First-principles data

According to DFT-HSE06, Sb substituting for Pb (next to 3 S and 3 Se) in Pb5S2Se2Te (Cm) (1 in 15) has a calculated widest gap near the Fermi level of 0.796 eV and a calculated gap between filled and empty levels of 0.000 eV. According to MS-B86bl, Hg substituting for Ag in Rb3KAg2P2 (Pm) (1 in 8) has a calculated widest gap near the Fermi level of 1.212 eV and a calculated gap between filled and empty levels of 0.000 eV. At the BLYP level, Zr2N2Se (P63/mmc) shows a calculated widest gap near the Fermi level of 0.403 eV and a calculated gap between filled and empty levels of 0.403 eV. According to optB88-vdW, a neutral strontium vacancy (V(Sr)) in SrH2S2 (P-3m1) (45-atom cell) (remark: doubtful: the moment doesn't fit the electron count, so bands are partly filled on this k-mesh) has a calculated widest gap near the Fermi level of 3.434 eV and a calculated gap between filled and empty levels of 0.000 eV. According to MS0, a neutral nitrogen vacancy (V(N)) in SnCaN2 (I-42d) (32-atom cell) has a calculated widest gap near the Fermi level of 1.325 eV and a calculated gap between filled and empty levels of 0.000 eV. In experiments on undoped SnCaN2 (R-3m), the band gap is 2.3 eV (UV-vis diffuse reflectance). At the DFT (LDA) level, BaTeS3 (Pnma) shows a calculated widest gap near the Fermi level of 1.689 eV and a calculated gap between filled and empty levels of 1.689 eV. According to DFT-HSE06, cubic perovskite CdCsF3 has a calculated widest gap near the Fermi level of 5.379 eV and a calculated gap between filled and empty levels of 5.379 eV. At the DFT-HSE06 level, a neutral gold vacancy (V(Au)) in AuAgS2 (C2/m) (36-atom cell) shows a calculated widest gap near the Fermi level of 0.334 eV and a calculated gap between filled and empty levels of 0.000 eV. According to DFT-r2SCAN, cadmium-site zinc (Zn(Cd)) in CdMgGe2P4 (I-4) (1 in 5) has a calculated widest gap near the Fermi level of 1.689 eV and a calculated gap between filled and empty levels of 1.689 eV. At the evGW0@r²SCAN level, chlorine-site iodine (I(Cl)) in Li2ClBr (I-42d) (1 in 8) shows a calculated widest gap near the Fermi level of 7.281 eV and a calculated gap between filled and empty levels of 7.281 eV. According to DFT-r2SCAN, gold-site lead (Pb(Au)) in InAuRa2O4 (P4/mmm) (1 in 4) (remark: doubtful: the cell's symmetry or starting geometry may have kept it from a lower structure) has a calculated widest gap near the Fermi level of 0.438 eV and a calculated gap between filled and empty levels of 0.000 eV. At the r²SCAN+D3(BJ)-ATM level, Bi substituting for Se in Zn3Se2Te (I-4m2) (1 in 10) shows a calculated widest gap near the Fermi level of 0.894 eV and a calculated gap between filled and empty levels of 0.000 eV. According to HSE06+D3(BJ), a neutral H interstitial in Hf3PtSe8 (C2/m) (36-atom cell) has a calculated widest gap near the Fermi level of 0.361 eV and a calculated gap between filled and empty levels of 0.000 eV. According to DFT-HSE06, mercury-site zinc (Zn(Hg)) in HgCa2I4 (R-3m) (1 in 4) has a calculated widest gap near the Fermi level of 2.685 eV and a calculated gap between filled and empty levels of 2.685 eV. According to PBE0@PBE, AlGaInN3 (P3m1) has a calculated widest gap near the Fermi level of 2.599 eV and a calculated gap between filled and empty levels of 2.599 eV. At the PBEsol+D3(BJ) level, phosphorus-site arsenic (As(P)) in alpha-SrGeP2O8 (1 in 8) shows a calculated widest gap near the Fermi level of 4.110 eV and a calculated gap between filled and empty levels of 4.110 eV. At the DFT-HSE06 level, V substituting for Ge in chalcopyrite CdGeP2 (I-42d) (1 in 8) shows a calculated widest gap near the Fermi level of 0.960 eV, a calculated gap between filled and empty levels of 0.960 eV, a net spin moment of the cell of 1 μB and a largest spin moment on one atom of 1.149 μB. When undoped CdGeP2 (I-42d) is measured, the band gap is 1.8 eV (0 K). According to DD-r²SCANH, nitrogen-site sulfur (S(N)) (4-fold site) in K2BC3N3 (Fdd2) (1 in 12) has a calculated widest gap near the Fermi level of 4.217 eV, a calculated gap between filled and empty levels of 4.217 eV, a net spin moment of the cell of 1 μB and a largest spin moment on one atom of 0.419 μB. At the DD-RSH-CAM level, SnGe2Te3 (Cm) shows a calculated widest gap near the Fermi level of 0.456 eV and a calculated gap between filled and empty levels of 0.456 eV. At the DFT-HSE06 level, SnGe3O8 (Pmmm) shows a calculated widest gap near the Fermi level of 3.217 eV and a calculated gap between filled and empty levels of 3.217 eV. According to HSE06+D3(BJ), a neutral H interstitial in H2HgNCl (Pmma) (40-atom cell) has a calculated widest gap near the Fermi level of 1.760 eV, a calculated gap between filled and empty levels of 1.018 eV, a net spin moment of the cell of 1 μB and a largest spin moment on one atom of 0.320 μB. According to DFT (LDA), Pb3S2Te (P-1) has a calculated widest gap near the Fermi level of 0.450 eV and a calculated gap between filled and empty levels of 0.450 eV. At the DFT-PBEsol level, a neutral Pb-on-Tl antisite in Tl2PbHfSe4 (C2/c) (32-atom cell) shows a calculated widest gap near the Fermi level of 0.297 eV and a calculated gap between filled and empty levels of 0.000 eV. At the r²SCAN+rVV10 level, a free-standing 2D crystal of ZrHf2S4Se2 shows a calculated widest gap near the Fermi level of 1.363 eV and a calculated gap between filled and empty levels of 1.363 eV.